How well do first-principles methods describe BiCdS2Br (C2/m)?

Volume: calculated: AM05 24.83 Å³/atom; MACE-MPA-0 (machine-learned potential) 26.33 Å³/atom; LDA 23.93 Å³/atom; PET-OMat-S+D3(BJ) (machine-learned potential) 24.56 Å³/atom; PBE 26.03 Å³/atom; r²SCAN+rVV10 24.78 Å³/atom; PET-OMAD-S (machine-learned potential) 24.27 Å³/atom; PBEsol 24.27 Å³/atom; PET-MAD-S 1.6 (machine-learned potential) 25.41 Å³/atom; rMS-RPBEl 26.87 Å³/atom; MS-B86bl 26.5 Å³/atom; r2SCAN 25.43 Å³/atom; revPBE 27.34 Å³/atom; MACE-MPA-0+D3(BJ) (machine-learned potential) 24.74 Å³/atom | lab: 24.94 Å³/atom (293 K, diffraction)